| compound | space group | case | measured | theory | result |
|---|---|---|---|---|---|
| cubic NaSr$_4$B$_3$N$_6$ | Im-3m | - | volume = 15.48 Å³/atom (diffraction) | r²SCAN | average volume per atom 15.3 Å³ per atom |
| orthorhombic WFeAl$_4$ | F222 | transition: Curie | - | PBE linear response | θ$_{CW}$ (linear response) 1005 K; magnon band width W$_{mag}$ (linear-response method) 478 meV |
| C2N4S2 | P21/c | - | - | r²SCAN+D4 | average volume per atom 16.4 Å³ per atom |
| hexagonal Eu$_3$Ni$_{13}$B$_2$ | P6/mmm | - | - | r²SCAN | calculated E$_g$ 0.00 eV |
| CsCuSe | Cmcm | - | - | HSE06+D3 | calculated E$_g$^dir 3.00 eV; mass per unit volume 4.77 g/cm3; ΔE vs. competing phases 51 meV atom⁻¹ |
| trigonal Tl$_2$CdSc$_2$Te$_5$ | P3m1 | - | - | HSE06 | calculated E$_g$^dir 1.42 eV; mass per unit volume 6.36 g/cm3; ΔE vs. competing phases 23 meV atom⁻¹ |
| CoTeI | Pmmn | - | - | r²SCAN+rVV10 | calculated E$_g$ 0.00 eV |
| cubic Cs$_4$HfTe$_4$ | P-43m | - | - | PBE | mass per unit volume 4.28 g/cm3; E$_{coh}$ 3.14 eV per atom |